[PBE] L12 Pt3Ga [Pm-3m]: enthalpy of formation = -0.44 eV per atom; vs experiment: formation enthalpy -165 kJ/mol (powder, direct synthesis calorimetry at 1373 K)
[HSE06@PBE] InSbSe3, freestanding sheet, using the BiSbSe3 cell parameters: calculated direct band gap = 1.609 eV
[PET-MAD-S 1.6 (machine-learned potential)] ordered Ta0.5Nb0.5Ge2 [F222]: lowest optical phonon frequency at Γ (imaginary shown as negative) = 100.1 cm⁻¹
[PBE] Cr2MgO4 [Cmc2_1], uniaxial strain ∥ [001]: +1%, transverse dimensions constant: average distance from each atom to its closest neighbor = 2.000 angstrom, shortest O nearest-neighbour distance = 1.980 angstrom, distance from oxygen to the furthest atom in its first coordination sphere = 2.278 angstrom
[MACE-MPA-0 (machine-learned potential)] tetragonal BaO2 [I4/mmm], (110) plane strained biaxially by -1%: energy difference ΔE with respect to the unstrained lattice = 1.900 meV/atom, avg. in-plane stress (+ = tension) = -1.797 GPa
[PBEsol] Ni2CuO4 [Fd-3m], (001) plane strained biaxially by +0.8%: mean atomic volume = 9.5 Å^3/atom
[GFN1-xTB (tight binding)] ordered Hf0.25Ti0.75N [Cmmm], (001) plane strained biaxially by +2%: energy difference ΔE with respect to the unstrained lattice = 9.842 meV/atom, avg. in-plane stress (+ = tension) = 7.592 GPa
[PBE] TaP [P-6m2]: near-Fermi-level density of states (DOS, window half-width ≈ 0.2 eV) = 0.148 states/eV per atom
[GFN1-xTB (tight binding)] Cu4ICl3 [P-43m], -2% biaxial strain in the (111) plane (remark: without LO-TO splitting): top zone-centre optical mode = 249 cm⁻¹
[HSE06] SrPbF4 [P4/mmm]: calculated band gap = 5.63 eV
[PBE] Cd5S3SeTe [Imm2], pressure: 8 GPa: mean atomic volume = 25.3 Å^3/atom
[HSEsol] MgSiN2 [P3m1]: calculated direct band gap = 2.687 eV; vs experiment: MgSiN2 (Pna21): smallest direct gap 6.35 eV (film, optical transmittance)
[GW (G₀W₀@PBEsol)] Mo4S5Se3 [Pm], Pm order with 55% unlike pairs: calculated direct band gap = 1.492 eV
[PET-OMAD-S (machine-learned potential)] ScBN2 [P4/mmm]: B0 = 233 GPa
[rev-vdW-DF2] FePSe3 [R-3] (remark: doubtful: it relaxed to a cell whose proportions differ from the given one's by over 8%): calculated band gap = 0.00 eV; vs experiment: optical gap 1.3 eV (at an unstated temperature, on a bulk crystal)
[PBEsol] Al12As9SbP2 [Pm], +1.2% biaxial strain in the (010) plane (remark: doubtful): CBM effective mass = 0.32 m_0
[PBE] HfOS [P2_13]: B0 = 143 GPa
[SevenNet-l3i5 (machine-learned potential)] Zr4AlN3 [P63/mmc]: B0 = 189 GPa
[PET-OMAD-S+D3(BJ) (machine-learned potential)] rutile HfO2, +2.4% strain applied along the [100] axis: energy difference ΔE with respect to the unstrained lattice = 2.443 meV/atom, tension-positive uniaxial stress = 3.104 GPa
[PBEsol] Na3CuO2 [Ibam], -2.4% biaxial strain in the (001) plane: energy difference ΔE with respect to the unstrained lattice = 7.051 meV/atom, avg. in-plane stress (+ = tension) = -3.249 GPa
[PBEsol] Al2Ga2SbAs3 [R3m], (11-20) plane strained biaxially by +1.5%: mean atomic volume = 24.8 Å^3/atom
[SevenNet-l3i5 (machine-learned potential)] InAlPSb [P-4m2]: C44 = 28.51 GPa
[PBEsol] Al4C3 [R-3m], using the Ga4C3 cell parameters: calculated band gap = 1.13 eV; vs experiment: unstrained Al4C3 (R-3m): band gap 2.3 eV (single crystal, optical absorption)
[PBEsol] Al2MgS4 [Fd-3m], (001) plane strained biaxially by -0.5%: mean atomic volume = 18.7 Å^3/atom; vs experiment: unstrained Al2MgS4 (Pnma): volume 19.10 Å³/atom (diffraction)
[PBEsol] Ga4TeSeS2, freestanding sheet, biaxial strain ε∥ = +2%: hole conductivity effective mass (directional harmonic mean) = 0.212 m_0, energy difference ΔE with respect to the unstrained lattice = 6.216 meV/atom, mean in-plane 2D stress (positive = tensile) = 1.682 N/m
[PET-OMat-S+D3(BJ) (machine-learned potential)] GaNaSi2O6 [C2/c], +0.75% strain applied along the [010] axis: mean atomic volume = 10.7 Å^3/atom; vs experiment: unstrained GaNaSi2O6 (C2/c): volume 10.43 Å³/atom (295 K, diffraction)
[PBEsol] ordered Ge0.5Si0.5O2 [P2_1], (001) plane strained biaxially by +0.8%: distance from germanium to the furthest atom in its first coordination sphere = 1.755 angstrom, relative change in the (001) interplanar spacing = -0.040 %
[MACE-MPA-0 (machine-learned potential)] AlGa2As3 [P3m1], -1% strain applied along the [11-20] axis: lowest optical phonon frequency at Γ (imaginary shown as negative) = 54.71 cm⁻¹
[PBE] MnNa5O5 [C2/c], FM ordering: net spin moment = 0.18 Bohr magnetons per atom
[SCAN] NbC [P-6m2]: mean atomic volume = 11.7 Å^3/atom; vs experiment: NbC (Fm-3m): volume 11.16 Å³/atom (diffraction)
[PBEsol] ordered TlCl0.5I0.5 [Amm2], -3% strain applied along the [100] axis: mean atomic volume = 33.7 Å^3/atom
[PBE] PdPt2 [P-3m1]: mean atomic volume = 15.5 Å^3/atom